LDA gives Fe2Ni9As (P4/mmm) (at 2.5 GPa) a total magnetic moment per atom of 0.8 μB/atom.

LDA gives Fe$_{3}$Ir (P4/mmm, tetragonal) (under biaxial strain of +3.6% in the (001) plane, other dimensions fixed) a total magnetic moment per atom of 2.2 μB/atom.

v2-sregTM gives Ni$_{4}$Pt (I4/mmm, tetragonal) (AFM, alternating (110) planes) a total magnetic moment per atom of 0.0 μB/atom.

r²SCAN gives RhCo3Ag3Au (P-4m2) (remark: doubtful: it relaxed to a cell whose proportions differ from the given one's by over 8%) a total magnetic moment per atom of 0.8 μB/atom.

HSE06 gives HfMn2Cu3 (P4/mmm) a total magnetic moment per atom of 0.1 μB/atom.

TASK gives Cl$_{6}$In$_{2}$MnPb (R-3, rhombohedral) a total magnetic moment per atom of 0.5 μB/atom.

r²SCAN predicts that B$_{2}$Co$_{3}$ (P4/mbm, tetragonal) (pressurized to 6 GPa) has a total magnetic moment per atom of 0.5 μB/atom.

LDA (VWN) gives rock-salt NpTe a total magnetic moment per atom of 2.2 μB/atom.

HSE06 gives Mn2FePtNi8 (Cm) (-1.6% biaxial strain in the (100) plane) a total magnetic moment per atom of 1.4 μB/atom.

BLYP gives Heusler Co$_{2}$GeMn ((001) plane strained biaxially by +0.8%) a total magnetic moment per atom of 1.3 μB/atom. When unstrained Co2GeMn (L21 Heusler, Fm-3m) is measured, the saturation moment per atom is 1.246 μB (5 K, SQUID magnetometry).

AM05 gives Fe$_{2}$Ta$_{3}$W (P4/mmm, tetragonal) a total magnetic moment per atom of 0.2 μB/atom.

PBEsol predicts that B$_{2}$FeMo$_{2}$ (P4/mbm, tetragonal) (under biaxial strain of +2.4% in the (110) plane, other dimensions fixed) has a total magnetic moment per atom of 0.4 μB/atom.

PBEsol predicts that Co$_{5}$Cu (P-6m2, hexagonal) has a total magnetic moment per atom of 1.3 μB/atom.

HSE06 predicts that CuFePb (P4/nmm, tetragonal) (same cell size and shape as CuFeSb) has a total magnetic moment per atom of 0.9 μB/atom.

PBEsol predicts that Ba$_{2}$NiPtSb$_{2}$ (P-6m2, hexagonal) has a total magnetic moment per atom of 0.0 μB/atom.

WC gives NpAsTe (P4/nmm) a total magnetic moment per atom of 1.2 μB/atom.